Relaxed structures from a DFT study of Sb on Te's site in Bi2Te3 (R-3m)

They can include metastable forms and reference structures, such as a clean host or a free molecule. Learned potentials proposed many of the starting structures, and made any amorphous part.

A periodic cell (Bi20SbTe29, charge -1), relaxed in r2SCAN+rVV10:
50
Lattice="-10.9873 3.8061 0 -2.1975 6.3435 -10.4599 -2.1975 -8.8809 -10.4599" pbc="T T T"
Bi -13.228 0.002 -18.937
Bi -8.808 -0.04 -18.837
Te -13.219 2.477 -17.155
Te -11.008 -1.332 -17.108
Te -6.613 -1.333 -17.115
Te -8.815 2.487 -17.111
Te -8.772 -2.473 -14.296
Te -4.364 -2.49 -14.276
Te -10.967 1.312 -14.269
Te -6.555 1.339 -14.276
Te -13.158 5.125 -14.267
Te -13.165 -2.499 -14.239
Bi -6.604 -3.779 -12.562
Bi -11.021 -3.808 -12.468
Bi -13.187 0.017 -12.52
Bi -8.773 0.006 -12.535
Bi -4.374 0.031 -12.538
Bi -10.995 3.832 -12.538
Bi -6.59 3.827 -12.516
Bi -13.162 7.706 -12.456
Te -8.775 -5.082 -10.468
Te -4.412 -5.062 -10.463
Te -10.984 -1.264 -10.464
Te -6.591 -1.265 -10.47
Te -2.198 -1.269 -10.465
Te -8.79 2.534 -10.462
Te -4.399 2.534 -10.469
Te -10.971 6.333 -10.469
Te -6.608 6.351 -10.46
Bi -2.224 -6.448 -8.489
Bi -4.367 5.078 -8.462
Bi -8.793 -2.562 -8.413
Bi -4.385 -2.568 -8.386
Bi -11.01 1.237 -8.388
Bi -6.609 1.258 -8.395
Bi -2.196 1.255 -8.405
Bi -8.78 5.048 -8.373
Te -2.221 -3.856 -6.662
Te -8.826 -0.069 -6.653
Te -4.417 -0.043 -6.658
Te -11.018 3.761 -6.653
Te -2.22 3.769 -6.69
Te -6.609 3.742 -6.637
Te -6.568 -1.219 -3.819
Te -2.167 -1.207 -3.779
Te -8.768 2.604 -3.819
Te -4.376 2.601 -3.825
Bi -6.578 1.306 -2.098
Bi -2.157 1.266 -1.996
Sb -0.001 -0.001 -0.008

A periodic cell (Bi20SbTe29, charge +1), relaxed in r2SCAN+rVV10:
50
Lattice="-10.9873 3.8061 0 -2.1975 6.3435 -10.4599 -2.1975 -8.8809 -10.4599" pbc="T T T"
Bi -8.733 -0.054 -18.872
Bi -13.193 0.05 -18.818
Te -11.042 -1.293 -17.206
Te -8.735 2.445 -17.091
Te -6.616 -1.363 -17.009
Te -13.01 2.419 -16.892
Te -13.173 -2.463 -14.317
Te -13.163 5.139 -14.255
Te -8.736 -2.515 -14.191
Te -4.302 -2.509 -14.234
Te -10.901 1.27 -14.157
Te -6.573 1.264 -14.234
Bi -6.603 -3.831 -12.597
Bi -6.629 3.805 -12.579
Bi -13.264 7.659 -12.648
Bi -13.123 -0.042 -12.476
Bi -4.389 0 -12.463
Bi -10.977 3.827 -12.468
Bi -11.097 -3.776 -12.43
Bi -8.746 -0.043 -12.413
Sb -2.572 -8.303 -10.491
Te -8.776 -5.075 -10.456
Te -8.79 2.537 -10.462
Te -4.411 2.584 -10.496
Te -6.648 6.37 -10.543
Te -11.074 6.456 -10.517
Te -4.045 -5.619 -10.416
Te -6.508 -1.367 -10.417
Te -10.946 -1.296 -10.371
Te -13.17 2.513 -10.429
Bi -2.203 1.289 -8.467
Bi -8.826 5.084 -8.511
Bi -4.43 5.157 -8.48
Bi -6.601 1.278 -8.438
Bi -8.708 -2.57 -8.343
Bi -4.308 -2.567 -8.288
Bi -10.965 1.264 -8.333
Bi -2.007 -6.38 -8.001
Te -4.416 -0.057 -6.673
Te -11.019 3.82 -6.692
Te -6.682 3.801 -6.744
Te -2.276 3.797 -6.7
Te -8.759 -0.03 -6.635
Te -2.133 -3.785 -6.439
Te -2.268 -1.308 -4.053
Te -4.549 2.652 -4.03
Te -6.626 -1.234 -3.828
Te -8.842 2.65 -3.842
Bi -2.362 1.186 -2.437
Bi -6.662 1.328 -2.148

A periodic cell (Bi20SbTe29, charge -1), relaxed in r2SCAN+rVV10:
50
Lattice="-10.9873 3.8061 0 -2.1975 6.3435 -10.4599 -2.1975 -8.8809 -10.4599" pbc="T T T"
Te -4.393 -2.529 -20.905
Bi -13.154 0.011 -18.86
Bi -8.77 -0.005 -18.854
Te -10.999 -1.31 -17.11
Te -6.612 -1.318 -17.078
Te -13.231 2.478 -17.062
Te -8.812 2.493 -17.117
Sb -4.375 -2.508 -14.468
Te -13.151 -2.49 -14.266
Te -8.765 -2.473 -14.271
Te -10.956 1.334 -14.267
Te -6.589 1.314 -14.265
Te -13.167 5.12 -14.251
Te -8.759 5.127 -14.232
Bi -4.418 -0.119 -12.65
Bi -6.514 -3.735 -12.621
Bi -13.255 0.073 -12.634
Bi -10.966 -3.775 -12.494
Bi -8.801 0.016 -12.501
Bi -10.996 3.828 -12.497
Bi -6.578 3.812 -12.499
Bi -13.188 7.614 -12.493
Te -4.383 -5.07 -10.46
Te -2.203 -1.268 -10.456
Te -8.777 -5.08 -10.437
Te -10.99 -1.28 -10.426
Te -6.608 -1.288 -10.445
Te -8.788 2.537 -10.448
Te -4.394 2.558 -10.41
Te -10.983 6.344 -10.444
Te -6.586 6.344 -10.445
Bi -2.215 -6.379 -8.375
Bi -8.829 -2.553 -8.429
Bi -4.411 -2.568 -8.399
Bi -11.007 1.238 -8.405
Bi -6.594 1.24 -8.401
Bi -2.204 1.248 -8.406
Bi -4.384 5.016 -8.402
Bi -8.788 5.057 -8.381
Te -8.815 -0.051 -6.663
Te -4.418 -0.056 -6.655
Te -11.01 3.749 -6.652
Te -2.225 -3.856 -6.645
Te -6.614 3.749 -6.641
Te -2.197 3.756 -6.64
Te -2.168 -1.22 -3.782
Te -8.767 2.587 -3.777
Te -4.358 2.587 -3.813
Bi -6.568 1.305 -2.039
Bi -2.183 1.303 -2.047

A periodic cell (Bi20SbTe29, charge +1), relaxed in r2SCAN+rVV10:
50
Lattice="-10.9873 3.8061 0 -2.1975 6.3435 -10.4599 -2.1975 -8.8809 -10.4599" pbc="T T T"
Bi -8.798 0.041 -18.934
Bi -13.117 0.07 -18.85
Te -10.971 -1.298 -17.144
Te -6.649 -1.232 -17.091
Te -13.175 2.535 -17.143
Te -8.829 2.473 -17.145
Sb -4.394 -2.75 -14.779
Te -13.124 -2.585 -14.32
Te -8.806 -2.499 -14.289
Te -10.958 1.316 -14.296
Te -6.576 1.319 -14.257
Te -13.174 5.12 -14.264
Bi -13.271 -0.059 -12.838
Bi -6.548 -3.823 -12.717
Bi -10.954 -3.799 -12.483
Bi -8.805 0.017 -12.516
Bi -10.984 3.845 -12.508
Bi -6.624 3.861 -12.535
Bi -13.148 7.659 -12.54
Bi -4.429 0.225 -12.42
Te -8.78 -5.078 -10.467
Te -4.376 -5.058 -10.493
Te -6.571 -1.263 -10.466
Te -8.792 2.523 -10.466
Te -4.403 2.501 -10.527
Te -11.013 6.312 -10.456
Te -2.215 6.318 -10.458
Te -2.188 -1.263 -10.39
Te -11.005 -1.245 -10.45
Te -6.56 6.292 -10.45
Bi -2.197 -6.32 -8.458
Bi -8.806 -2.506 -8.465
Bi -2.173 1.014 -8.508
Bi -4.442 -2.6 -8.384
Bi -10.962 1.198 -8.38
Bi -6.609 1.204 -8.415
Bi -8.789 5.057 -8.399
Bi -4.398 5.185 -8.243
Te -4.415 -0.076 -6.658
Te -11.009 3.735 -6.659
Te -6.613 3.757 -6.651
Te -2.225 -3.876 -6.646
Te -8.797 -0.062 -6.63
Te -2.198 4.087 -6.308
Te -6.593 -1.231 -3.831
Te -2.175 -1.217 -3.813
Te -4.418 2.506 -3.8
Te -8.748 2.594 -3.788
Bi -6.61 1.251 -2.042
Bi -2.197 1.258 -2.022

A periodic cell (Bi20SbTe29, atomic moments summing to 0.6 μB), relaxed in r2SCAN+rVV10:
50
Lattice="-10.9873 3.8061 0 -2.1975 6.3435 -10.4599 -2.1975 -8.8809 -10.4599" pbc="T T T"
Bi -8.778 0.016 -18.872
Bi -13.149 0.014 -18.85
Te -10.985 -1.306 -17.119
Te -6.611 -1.31 -17.093
Te -13.212 2.492 -17.089
Sb -4.38 -2.531 -14.503
Te -13.154 -2.508 -14.297
Te -8.778 -2.49 -14.289
Te -10.97 1.326 -14.288
Te -6.599 1.314 -14.295
Te -13.177 5.112 -14.276
Te -8.774 5.117 -14.257
Bi -4.445 -0.061 -12.674
Bi -13.259 0.024 -12.691
Bi -6.53 -3.746 -12.638
Bi -10.965 -3.799 -12.51
Bi -8.814 0.014 -12.524
Bi -11.004 3.831 -12.504
Bi -6.594 3.831 -12.516
Bi -13.192 7.618 -12.515
Te -8.778 -5.084 -10.457
Te -4.38 -5.072 -10.474
Te -10.998 -1.264 -10.453
Te -6.605 -1.278 -10.465
Te -8.787 2.536 -10.465
Te -10.987 6.336 -10.458
Te -6.58 6.325 -10.469
Te -2.199 6.337 -10.464
Te -2.209 -1.245 -10.439
Te -4.387 2.533 -10.448
Bi -8.818 -2.529 -8.452
Bi -2.211 -6.368 -8.393
Bi -4.411 -2.559 -8.406
Bi -10.991 1.23 -8.42
Bi -6.582 1.239 -8.414
Bi -2.19 1.211 -8.431
Bi -4.382 5.04 -8.382
Bi -8.786 5.053 -8.392
Te -6.619 -3.853 -6.679
Te -2.22 -3.857 -6.659
Te -4.41 -0.054 -6.654
Te -8.801 -0.048 -6.671
Te -11.007 3.751 -6.66
Te -6.61 3.753 -6.649
Te -2.203 3.819 -6.597
Te -2.174 -1.221 -3.809
Te -8.77 2.584 -3.793
Te -4.371 2.581 -3.822
Bi -6.58 1.289 -2.057
Bi -2.197 1.288 -2.06

A periodic cell (Bi38SbTe56, atomic moments summing to 0.6 μB), relaxed in r2SCAN+rVV10:
95
Lattice="-4.3949 10.1496 -10.4599 -15.3822 3.8061 0 -4.3949 12.687 10.4599" pbc="T T T"
Bi -17.582 12.675 -8.429
Bi -13.211 12.686 -8.435
Bi -8.813 12.689 -8.431
Te -4.395 7.637 -6.709
Te -15.38 11.398 -6.744
Te -10.996 11.416 -6.743
Te -6.586 11.416 -6.726
Te -17.6 15.203 -6.715
Te -13.176 15.228 -6.746
Te -8.795 15.227 -6.746
Sb -4.393 10.165 -3.91
Te -6.596 6.334 -3.751
Te -17.577 10.137 -3.754
Te -15.373 13.975 -3.752
Te -6.619 13.984 -3.755
Te -17.57 17.782 -3.757
Te -10.984 6.358 -3.724
Te -13.182 10.165 -3.725
Te -8.817 10.182 -3.75
Te -10.992 13.975 -3.714
Te -13.201 17.776 -3.723
Te -8.796 17.777 -3.725
Bi -6.54 8.918 -2.193
Bi -17.623 12.721 -2.183
Bi -19.773 16.46 -2.182
Bi -13.179 5.087 -2.031
Bi -8.784 5.078 -2.025
Bi -4.381 5.09 -2.019
Bi -15.369 8.901 -2.021
Bi -10.983 8.893 -2.027
Bi -13.185 12.699 -2.021
Bi -8.781 12.705 -2.016
Bi -15.385 16.499 -2.019
Bi -10.987 16.515 -2.028
Bi -6.581 16.506 -2.026
Bi -17.579 20.309 -2.025
Bi -13.177 20.311 -2.023
Bi -8.782 20.31 -2.027
Te -15.379 3.808 0
Te -10.989 3.806 -0.003
Te -6.588 3.802 -0.006
Te -2.2 3.807 -0.005
Te -13.188 7.615 -0.007
Te -8.81 7.606 0.004
Te -4.404 7.62 -0.023
Te -15.388 11.422 -0.003
Te -10.991 11.432 -0.007
Te -6.599 11.417 -0.021
Te -17.6 15.222 -0.022
Te -13.193 15.232 -0.005
Te -8.799 15.25 0.007
Te -19.783 19.029 -0.009
Te -15.386 19.031 -0.004
Te -10.986 19.039 0.008
Te -21.978 22.836 -0.003
Te -17.578 22.837 -0.006
Te -13.181 22.841 0
Bi -15.392 6.346 2.028
Bi -10.968 6.374 2.028
Bi -6.588 6.354 1.999
Bi -4.418 10.141 2.002
Bi -17.606 10.158 1.996
Bi -13.231 10.163 1.996
Bi -8.797 10.156 2.006
Bi -11.012 13.942 2.032
Bi -6.605 13.928 1.994
Bi -15.421 13.951 1.992
Bi -17.605 17.73 1.995
Bi -8.802 17.749 2.045
Bi -13.206 17.755 2.023
Bi -19.788 21.525 1.999
Bi -15.403 21.559 2.024
Bi -11.001 21.568 2.028
Te -15.394 8.883 3.712
Te -10.994 8.894 3.715
Te -6.6 8.875 3.71
Te -17.594 12.682 3.706
Te -13.202 12.682 3.713
Te -8.791 12.681 3.715
Te -19.789 16.478 3.708
Te -15.394 16.479 3.708
Te -10.996 16.486 3.726
Te -6.59 16.471 3.711
Te -17.581 20.28 3.71
Te -13.19 20.292 3.721
Te -15.385 11.43 6.732
Te -10.99 11.423 6.737
Te -6.596 11.429 6.735
Te -17.58 15.236 6.733
Te -13.184 15.233 6.736
Te -8.787 15.237 6.738
Te -19.775 19.047 6.735
Bi -15.374 13.966 8.433
Bi -10.971 13.961 8.429
Bi -6.579 13.966 8.432

A periodic cell (Bi38SbTe56, charge -1), relaxed in r2SCAN+rVV10:
95
Lattice="-4.3949 10.1496 -10.4599 -15.3822 3.8061 0 -4.3949 12.687 10.4599" pbc="T T T"
Bi -17.564 12.688 -8.404
Bi -13.203 12.683 -8.415
Bi -8.795 12.691 -8.419
Te -4.4 7.605 -6.694
Te -15.382 11.412 -6.704
Te -10.997 11.421 -6.707
Te -6.601 11.419 -6.693
Te -17.579 15.227 -6.694
Te -13.176 15.231 -6.714
Te -8.796 15.232 -6.716
Sb -4.392 10.148 -3.984
Te -10.982 6.343 -3.76
Te -6.584 6.331 -3.785
Te -17.581 10.139 -3.79
Te -13.178 10.149 -3.759
Te -8.795 10.155 -3.784
Te -15.378 13.965 -3.792
Te -10.994 13.952 -3.761
Te -6.604 13.955 -3.788
Te -17.569 17.759 -3.792
Te -13.182 17.764 -3.766
Te -8.781 17.757 -3.76
Bi -6.491 8.938 -2.19
Bi -17.673 12.743 -2.195
Bi -19.78 16.383 -2.194
Bi -15.392 16.488 -2.054
Bi -10.988 16.495 -2.052
Bi -13.179 5.083 -2.04
Bi -8.772 5.095 -2.036
Bi -4.387 5.083 -2.047
Bi -15.382 8.904 -2.041
Bi -10.964 8.882 -2.036
Bi -13.205 12.687 -2.045
Bi -8.784 12.686 -2.049
Bi -6.579 16.481 -2.039
Bi -17.591 20.282 -2.045
Bi -13.182 20.301 -2.045
Bi -8.781 20.299 -2.042
Te -10.994 3.803 -0.002
Te -6.591 3.802 -0.012
Te -2.199 3.804 -0.005
Te -13.192 7.608 -0.002
Te -8.806 7.601 0.014
Te -4.394 7.614 -0.021
Te -15.37 11.409 0.012
Te -10.988 11.418 -0.009
Te -6.592 11.412 -0.025
Te -17.583 15.221 -0.019
Te -13.187 15.228 -0.009
Te -8.795 15.22 -0.01
Te -19.778 19.044 0.011
Te -15.382 19.029 -0.007
Te -10.986 19.032 -0.001
Te -21.976 22.838 -0.004
Te -17.577 22.835 -0.007
Te -13.183 22.836 -0.002
Te -8.792 22.834 0.001
Bi -10.957 6.378 2.02
Bi -6.594 6.352 2.009
Bi -8.799 10.141 2.017
Bi -4.411 10.143 2.011
Bi -17.594 10.158 2.01
Bi -13.224 10.166 2.011
Bi -10.998 13.942 2.041
Bi -6.597 13.932 2.004
Bi -15.404 13.95 2.006
Bi -17.596 17.742 2.008
Bi -13.194 17.753 2.038
Bi -8.788 17.753 2.039
Bi -19.782 21.516 2.002
Bi -15.394 21.562 2.04
Bi -10.988 21.564 2.043
Bi -15.37 6.341 2.055
Te -10.984 8.891 3.748
Te -6.595 8.88 3.742
Te -17.59 12.689 3.739
Te -8.789 12.682 3.746
Te -19.785 16.486 3.74
Te -15.394 16.488 3.744
Te -6.597 16.475 3.745
Te -17.585 20.288 3.748
Te -15.395 8.887 3.754
Te -13.198 12.69 3.752
Te -10.99 16.484 3.753
Te -13.194 20.295 3.758
Te -15.38 11.417 6.697
Te -10.989 11.409 6.698
Te -6.588 11.417 6.699
Te -17.575 15.225 6.698
Te -13.178 15.229 6.703
Te -8.783 15.221 6.696
Te -19.773 19.037 6.701
Bi -15.373 13.964 8.42
Bi -10.981 13.953 8.411
Bi -6.583 13.959 8.419

A periodic cell (Bi38SbTe56, charge +1), relaxed in r2SCAN+rVV10:
95
Lattice="-4.3949 10.1496 -10.4599 -15.3822 3.8061 0 -4.3949 12.687 10.4599" pbc="T T T"
Te -4.396 10.161 -10.383
Bi -13.175 12.725 -8.388
Bi -8.825 12.735 -8.404
Bi -6.636 8.986 -8.3
Bi -17.578 12.827 -8.3
Te -11.002 11.436 -6.681
Te -6.634 11.528 -6.656
Te -17.528 15.337 -6.663
Te -13.144 15.256 -6.7
Te -8.787 15.27 -6.701
Te -15.368 11.45 -6.629
Te -4.401 7.987 -6.308
Sb -4.374 9.954 -4.206
Te -6.629 6.25 -3.781
Te -17.547 10.044 -3.795
Te -8.805 10.138 -3.821
Te -15.34 13.968 -3.804
Te -17.568 17.802 -3.755
Te -11.005 6.339 -3.735
Te -13.165 10.149 -3.742
Te -10.976 13.994 -3.733
Te -6.587 14.024 -3.744
Te -13.172 17.783 -3.743
Te -8.803 17.82 -3.735
Bi -6.478 8.832 -2.285
Bi -17.626 12.651 -2.294
Bi -8.767 12.616 -2.117
Bi -17.524 20.36 -2.051
Bi -4.37 5.047 -2.02
Bi -13.197 5.075 -2.011
Bi -8.819 5.081 -1.998
Bi -15.347 8.881 -2.014
Bi -10.977 8.872 -2.021
Bi -13.177 12.699 -2.033
Bi -15.39 16.495 -2.035
Bi -11.007 16.546 -2.016
Bi -6.608 16.604 -2.041
Bi -19.772 16.698 -1.968
Bi -13.147 20.304 -2.002
Bi -8.778 20.335 -1.982
Te -4.386 7.615 -0.054
Te -17.581 15.197 -0.052
Te -19.772 18.993 -0.059
Te -6.609 3.81 0.008
Te -2.199 3.812 0.011
Te -13.172 7.618 0.018
Te -8.768 7.634 -0.004
Te -15.37 11.427 -0.001
Te -10.964 11.446 0.001
Te -6.583 11.41 -0.039
Te -13.179 15.239 0.015
Te -15.379 19.031 0.009
Te -17.59 22.823 0.026
Te -11.023 3.791 0.061
Te -8.786 15.275 0.082
Te -10.973 19.07 0.07
Te -13.165 22.831 0.063
Te -21.973 22.854 0.053
Bi -10.891 6.426 2.006
Bi -6.562 6.383 2.013
Bi -4.4 10.123 1.999
Bi -17.59 10.179 2.007
Bi -13.227 10.182 2
Bi -8.792 10.153 2.05
Bi -6.569 13.841 2.043
Bi -15.412 13.957 2.023
Bi -8.784 17.567 1.982
Bi -17.561 17.704 2.021
Bi -15.372 6.398 2.081
Bi -11.039 13.911 2.082
Bi -13.178 17.77 2.056
Bi -19.793 21.645 2.147
Bi -15.409 21.566 2.07
Te -17.592 12.697 3.746
Te -15.391 8.937 3.762
Te -10.974 8.91 3.754
Te -6.577 8.89 3.752
Te -13.225 12.683 3.773
Te -8.784 12.672 3.775
Te -19.756 16.441 3.754
Te -6.591 16.428 3.759
Te -15.389 16.486 3.762
Te -10.989 16.468 3.776
Te -17.595 20.263 3.761
Te -13.218 20.307 3.801
Te -10.943 11.438 6.714
Te -6.571 11.42 6.734
Te -15.375 11.455 6.715
Te -17.578 15.231 6.733
Te -13.182 15.225 6.739
Te -8.778 15.19 6.731
Te -19.771 19.019 6.726
Bi -15.384 13.972 8.455
Bi -10.985 13.963 8.451
Bi -6.577 13.953 8.454

A periodic cell (Bi20SbTe29, charge +1), relaxed in r2SCAN+rVV10 with forces of up to 0.12 eV/Å left:
50
Lattice="-10.9873 3.8061 0 -2.1975 6.3435 -10.4599 -2.1975 -8.8809 -10.4599" pbc="T T T"
Bi -8.823 0.038 -18.915
Bi -13.141 0.08 -18.801
Te -10.98 -1.304 -17.121
Te -6.662 -1.218 -17.059
Te -13.192 2.543 -17.118
Te -8.851 2.472 -17.14
Te -4.41 -4.739 -16.695
Sb -4.414 -2.682 -14.694
Te -13.147 -2.565 -14.312
Te -8.822 -2.494 -14.285
Te -10.976 1.326 -14.299
Te -6.593 1.333 -14.278
Te -13.177 5.145 -14.274
Bi -13.27 -0.046 -12.8
Bi -6.578 -3.801 -12.666
Bi -10.982 -3.793 -12.48
Bi -8.821 0.024 -12.532
Bi -4.442 0.207 -12.475
Bi -10.985 3.864 -12.511
Bi -6.624 3.865 -12.543
Bi -13.162 7.665 -12.538
Te -4.412 2.484 -10.552
Te -4.39 -5.056 -10.483
Te -6.594 -1.258 -10.462
Te -8.798 2.533 -10.463
Te -11.025 6.314 -10.454
Te -8.809 -5.074 -10.438
Te -2.197 -1.287 -10.408
Te -11.019 -1.238 -10.444
Te -6.565 6.287 -10.437
Te -2.228 6.322 -10.439
Bi -8.814 -2.499 -8.452
Bi -2.189 1.005 -8.532
Bi -2.209 -6.321 -8.438
Bi -4.456 -2.595 -8.38
Bi -10.965 1.202 -8.378
Bi -6.611 1.216 -8.408
Bi -8.802 5.054 -8.392
Bi -4.4 5.205 -8.203
Te -4.42 -0.073 -6.656
Te -11.034 3.737 -6.663
Te -2.235 -3.874 -6.644
Te -8.8 -0.055 -6.621
Te -6.626 3.76 -6.64
Te -6.593 -1.204 -3.832
Te -2.177 -1.199 -3.819
Te -4.416 2.542 -3.778
Te -8.745 2.606 -3.772
Bi -6.605 1.262 -2.035
Bi -2.208 1.266 -2.021

A periodic cell (Bi38SbTe56, charge +1), relaxed in r2SCAN+rVV10:
95
Lattice="-4.3949 10.1496 -10.4599 -15.3822 3.8061 0 -4.3949 12.687 10.4599" pbc="T T T"
Te -4.404 10.16 -10.386
Bi -13.183 12.719 -8.399
Bi -8.838 12.733 -8.419
Bi -6.627 8.998 -8.277
Bi -17.572 12.836 -8.321
Te -15.365 11.441 -6.661
Te -10.997 11.43 -6.711
Te -6.637 11.542 -6.68
Te -13.152 15.244 -6.73
Te -17.518 15.334 -6.713
Te -8.796 15.26 -6.737
Te -4.384 8.042 -6.288
Sb -4.411 9.955 -4.172
Te -17.556 10.057 -3.76
Te -8.824 10.144 -3.786
Te -15.359 13.985 -3.759
Te -6.64 6.246 -3.747
Te -11.017 6.357 -3.692
Te -13.178 10.163 -3.706
Te -10.982 14.004 -3.691
Te -6.603 14.049 -3.701
Te -17.566 17.815 -3.707
Te -13.178 17.797 -3.694
Te -8.811 17.834 -3.701
Bi -6.488 8.821 -2.274
Bi -17.639 12.657 -2.28
Bi -8.77 12.614 -2.097
Bi -13.197 5.083 -1.992
Bi -8.817 5.095 -1.973
Bi -4.372 5.067 -1.997
Bi -15.344 8.893 -1.994
Bi -10.979 8.883 -2.004
Bi -13.181 12.707 -2.014
Bi -15.383 16.504 -2.004
Bi -11.001 16.556 -1.994
Bi -6.602 16.622 -2.026
Bi -13.138 20.318 -1.975
Bi -8.773 20.346 -1.97
Bi -17.51 20.371 -2.03
Bi -19.77 16.726 -1.946
Te -19.779 19.005 -0.054
Te -6.613 3.817 0.013
Te -2.202 3.816 0.015
Te -13.178 7.615 0.016
Te -8.78 7.632 -0.008
Te -4.398 7.623 -0.043
Te -15.38 11.433 -0.003
Te -10.973 11.45 0
Te -6.58 11.396 -0.047
Te -17.59 15.198 -0.043
Te -13.181 15.24 0.018
Te -15.38 19.036 0.018
Te -17.587 22.828 0.029
Te -11.024 3.791 0.065
Te -8.782 15.262 0.068
Te -10.969 19.079 0.081
Te -13.161 22.831 0.072
Te -21.982 22.867 0.059
Bi -8.791 17.543 1.941
Bi -10.908 6.414 1.986
Bi -6.584 6.378 1.999
Bi -8.804 10.149 2.026
Bi -4.414 10.118 1.995
Bi -17.608 10.17 1.996
Bi -13.244 10.167 1.986
Bi -6.579 13.833 2.035
Bi -15.426 13.951 2.005
Bi -17.568 17.701 2.011
Bi -13.184 17.765 2.044
Bi -15.385 6.388 2.053
Bi -11.053 13.9 2.069
Bi -19.799 21.647 2.129
Bi -15.416 21.564 2.06
Te -15.394 8.917 3.723
Te -10.982 8.901 3.712
Te -6.588 8.881 3.721
Te -17.592 12.684 3.715
Te -13.226 12.668 3.739
Te -8.788 12.658 3.743
Te -19.753 16.437 3.725
Te -6.583 16.409 3.716
Te -15.391 16.479 3.727
Te -10.983 16.453 3.732
Te -17.598 20.261 3.731
Te -13.213 20.3 3.772
Te -15.374 11.465 6.742
Te -6.58 11.441 6.774
Te -10.936 11.456 6.758
Te -17.58 15.243 6.767
Te -13.177 15.24 6.785
Te -8.779 15.219 6.774
Te -19.777 19.037 6.767
Bi -15.372 13.974 8.462
Bi -10.963 13.979 8.479
Bi -6.569 13.969 8.477

A periodic cell (Bi20SbTe29, charge +1), relaxed in HSE06:
50
Lattice="-10.9873 3.8061 0 -2.1975 6.3435 -10.4599 -2.1975 -8.8809 -10.4599" pbc="T T T"
Bi -8.794 0.037 -18.934
Bi -13.11 0.077 -18.844
Te -10.966 -1.298 -17.167
Te -13.175 2.535 -17.169
Te -6.644 -1.232 -17.109
Te -4.393 -4.756 -16.76
Sb -4.399 -2.78 -14.755
Te -13.138 -2.575 -14.306
Te -8.808 -2.503 -14.268
Te -10.962 1.309 -14.274
Te -6.581 1.325 -14.237
Te -13.172 5.137 -14.241
Bi -13.268 -0.067 -12.838
Bi -6.556 -3.831 -12.717
Bi -10.963 -3.79 -12.483
Bi -8.807 0.018 -12.515
Bi -10.983 3.848 -12.511
Bi -6.627 3.864 -12.534
Bi -13.148 7.667 -12.537
Bi -4.434 0.256 -12.419
Te -8.789 -5.081 -10.458
Te -4.375 -5.062 -10.49
Te -6.571 -1.264 -10.47
Te -8.791 2.523 -10.465
Te -4.402 2.493 -10.532
Te -11.015 6.31 -10.456
Te -6.556 6.291 -10.451
Te -2.218 6.318 -10.459
Te -11 -1.25 -10.447
Te -2.188 -1.259 -10.393
Bi -2.194 -6.324 -8.464
Bi -8.809 -2.507 -8.469
Bi -2.172 0.983 -8.516
Bi -4.445 -2.606 -8.387
Bi -10.957 1.192 -8.385
Bi -6.606 1.197 -8.419
Bi -8.791 5.056 -8.401
Bi -4.396 5.194 -8.232
Te -6.636 -3.874 -6.713
Te -2.221 -3.885 -6.68
Te -8.791 -0.068 -6.657
Te -4.417 -0.089 -6.681
Te -11.007 3.724 -6.687
Te -6.615 3.759 -6.68
Te -6.592 -1.22 -3.806
Te -2.177 -1.212 -3.784
Te -4.409 2.512 -3.782
Te -8.743 2.597 -3.754
Bi -6.603 1.257 -2.04
Bi -2.197 1.259 -2.018

A periodic cell (Bi20SbTe29, net moment 1 μB), relaxed in HSE06:
50
Lattice="-10.9873 3.8061 0 -2.1975 6.3435 -10.4599 -2.1975 -8.8809 -10.4599" pbc="T T T"
Bi -13.148 0.013 -18.859
Bi -8.776 0.015 -18.882
Te -10.981 -1.3 -17.148
Te -6.607 -1.303 -17.121
Te -13.208 2.5 -17.12
Sb -4.385 -2.538 -14.472
Te -13.156 -2.517 -14.268
Te -8.781 -2.495 -14.261
Te -10.974 1.318 -14.26
Te -6.603 1.308 -14.266
Te -13.179 5.103 -14.248
Te -8.777 5.113 -14.229
Bi -4.446 -0.06 -12.665
Bi -13.26 0.023 -12.682
Bi -6.533 -3.746 -12.629
Bi -10.965 -3.799 -12.502
Bi -8.816 0.015 -12.514
Bi -11.005 3.83 -12.496
Bi -6.597 3.832 -12.507
Bi -13.193 7.618 -12.506
Te -8.78 -5.085 -10.456
Te -4.381 -5.07 -10.474
Te -10.998 -1.266 -10.453
Te -6.604 -1.278 -10.466
Te -8.788 2.536 -10.464
Te -10.987 6.334 -10.459
Te -6.579 6.325 -10.471
Te -2.199 6.337 -10.464
Te -2.209 -1.245 -10.439
Te -4.387 2.535 -10.448
Bi -8.816 -2.529 -8.461
Bi -2.21 -6.367 -8.402
Bi -4.41 -2.558 -8.414
Bi -10.99 1.228 -8.429
Bi -6.58 1.238 -8.424
Bi -2.189 1.212 -8.439
Bi -4.382 5.041 -8.39
Bi -8.783 5.053 -8.401
Te -6.616 -3.848 -6.707
Te -2.217 -3.849 -6.687
Te -8.797 -0.041 -6.7
Te -4.406 -0.047 -6.681
Te -11.002 3.758 -6.69
Te -6.608 3.758 -6.677
Te -2.201 3.828 -6.625
Te -2.179 -1.228 -3.778
Te -8.773 2.576 -3.765
Te -4.375 2.575 -3.793
Bi -2.198 1.289 -2.051
Bi -6.582 1.29 -2.048
